Calculated properties

DFT (PBEsol) run on SnGe (tin germanide) (space group P4/nmm, #129) finished: D(E) averaged from about 0.4 eV below to about 0.4 eV above EF = 0.501 states/eV per atom
DFT (PBEsol) run on NiCuAg intermetallic (space group Cmcm, #63) (remark: doubtful) finished: D(E) averaged from about 0.4 eV below to about 0.4 eV above EF = 0.761 states/eV per atom
DFT (PBE) run on MoNiSi (space group F-43m), (110) surface, 7.9 Å film finished: calculated band gap Eg = 0.0 eV
DFT (PBE) run on GeSi (space group R-3m, #166), (0001) slab, H-terminated 12.9 Å slab finished: VBM depth below vacuum = 4.6 eV
PET-OMat-S+D3(BJ) (machine-learned potential) run on In3Se2S (space group Cm) finished: mean atomic volume = 28 A^3/atom
PBE0@PBE run on 1T-HfS2 (space group P-3m1, #164), 2D slab, 1 layer thick finished: calculated band gap Eg = 2.8 eV [lab value: bulk HfS2 (1T layered, P-3m1): band gap = 2.0 eV]
DFT (PBEsol) run on CrTiHfN3 (chromium titanium hafnium nitride) (space group I4mm, #107), (110) slab, thickness t = 4.3 Å finished: calculated band gap Eg = 0.0 eV
DFT (PBEsol) run on petříčekite (CuSe2), neutral Cu antisite on the Se site, 24-atom supercell finished: D(E) averaged from about 0.4 eV below to about 0.4 eV above EF = 0.483 states/eV per atom
DFT (PBEsol) run on AgCu5Sn2 intermetallic (space group Pmm2, #25), neutral vacancy on the Sn sublattice (site 2 of 2), 32-atom supercell finished: D(E) averaged from about 0.4 eV below to about 0.4 eV above EF = 0.295 states/eV per atom
r2SCAN+D3(BJ) run on MoReS4 (space group Pm) finished: mean atomic volume = 18 A^3/atom
DFT (PBEsol) run on Ac, (110) film, about 10 Å thick, with La for the outermost Ac finished: average distance from each atom to its closest neighbor = 3.639 Å, distance between the outermost atomic planes = 7.129 Å, distance from a substituted site to the nearest host atom in the film = 3.565 Å
HSEsol run on InAl4Sb5 (space group Cm), neutral Al vacancy (site 4 of 4), 30-atom cell (remark: doubtful) finished: total spin moment ms of the cell = 0.500 Bohr magnetons, largest local magnetic moment (spin contribution) = 0.056 Bohr magnetons